Measurements on S (Fddd) find a volume of 26.15 Å³/atom (293 K, diffraction). At the PBEsol level, sulfur [Pm-3m] shows a volume per atom of 16 Å³/atom. At the r2SCAN level, TaV2MoCN3 [P3m1] shows a volume per atom of 10 Å³/atom. In the lab, unstrained Sn2Cu2La (P4/nmm) shows a volume of 20.94 Å³/atom (diffraction). According to r2SCAN, Sn2Cu2La [P4/nmm] (+3% [001] uniaxial strain) has a volume per atom of 22 Å³/atom. According to PET-OMat-S (machine-learned potential), WSeO6 [P6/mmm] has a volume per atom of 14 Å³/atom. At the SevenNet-l3i5 (machine-learned potential) level, WAl5ScO12 [P1] shows a volume per atom of 10 Å³/atom. According to r²SCAN+D3(BJ), lithium formate monohydrate (LiCH3O3) (1 GPa) has a volume per atom of 9 Å³/atom. At the r2SCAN level, CoPdSi4 [P4/mmm] (biaxially strained by +2.25% in the (001) plane) shows a volume per atom of 14 Å³/atom. According to SevenNet-0 (machine-learned potential), Pb2SnO6 [C2/m] has a volume per atom of 14 Å³/atom. At the PBE+U level, Ni2Cs2As2O7 [Imm2] shows a volume per atom of 20 Å³/atom. At the SevenNet-l3i5 (machine-learned potential) level, CuGaInO4 [R3m] (+2% [0001] uniaxial strain) shows a volume per atom of 12 Å³/atom. According to r2SCAN, Al4AsN3 [Cm] has a volume per atom of 13 Å³/atom. At the SevenNet-l3i5 (machine-learned potential) level, Ge3Si5 [Cm] shows a volume per atom of 22 Å³/atom. According to PET-OMAD-S (machine-learned potential), Nb2AsP [Imm2] (biaxially strained by +1% in the (001) plane) has a volume per atom of 17 Å³/atom. According to PBE, chromium tantalate [Cmmm] (biaxially strained by -3% in the (001) plane) has a volume per atom of 11 Å³/atom. Measurements on CrSr2N3 (P-1) at ambient pressure find a volume of 15.60 Å³/atom (173 K, diffraction). According to PBEsol, CrSr2N3 [P-1] (3 GPa) has a volume per atom of 15 Å³/atom. When TiH2 (Fm-3m) at ambient pressure is measured, the volume is 7.25 Å³/atom (diffraction). According to PET-OMat-S (machine-learned potential), δ-titanium hydride [Fm-3m] (6 GPa) has a volume per atom of 7 Å³/atom.